DFT results

LiFeF4 [I41/amd], at 5 GPa by mBJ (remark: not the ground state) => max. atomic spin moment ms 4.313 Bohr magnetons
Ni [Fm-3m], -0.75% biaxial strain in the (111) plane by DFT (PBEsol) => mean atomic volume 10.3 A^3/atom; vs observed: unstrained Ni (Fm-3m): volume = 10.94 Å³/atom (diffraction)
LuTiNbAl [Pmm2, no. 25] by DFT (PBE) => mean atomic volume 19.7 A^3/atom
AlSb [F-43m], -4.5% biaxial strain in the (001) plane by DFT (PBE) => mean atomic volume 28.6 A^3/atom; vs observed: unstrained AlSb (F-43m): volume = 28.86 Å³/atom (diffraction)
ordered Mg0.5Zn0.5Cu3 [P4/mmm, no. 123], under biaxial strain of -1.6% in the (110) plane by PBEsol+D3 => calculated Eg 0.00 eV
natrite (Na2CO3), under biaxial strain of +1.2% in the (100) plane by MACE-MPA-0 (machine-learned potential) => mean atomic volume 12.4 A^3/atom; vs observed: unstrained Na2CO3 (C2/m): volume = 11.52 Å³/atom (diffraction)
ordered Sn0.5Si0.5C [P3m1, no. 156], 38% unlike-species pairs, P3m1 ordering by DFT (PBEsol) => electron effective mass m* 0.38 mₑ
FeCo4 [C2/m], +1% uniaxial strain along [100] by DFT (PBEsol) => net magnetic moment μ 1.79 Bohr magnetons per atom; vs observed: unstrained Fe0.2Co0.8 (alloy): saturation moment per atom = 1.95 μB
B2NP [P-6m2] by DFT (LDA) => electron effective mass m* 0.09 mₑ
BaTiO3 [Amm2, no. 38], under biaxial strain of -2.4% in the (001) plane by GW (G0W0@PBE) => calculated direct gap Eg,dir 3.738 eV; vs observed: unstrained BaTiO3 (P4mm): smallest direct gap = 3.05 eV (298 K, optical absorption)
Fe2PtPdNi4 [Pmmm] by PET-OMat-S (machine-learned potential) => mean atomic volume 12.3 A^3/atom
PdCo [P-3m1, no. 164], under biaxial strain of -3% in the (0001) plane by MEAM (force field) (remark: not the ground state) => mean atomic volume 12.6 A^3/atom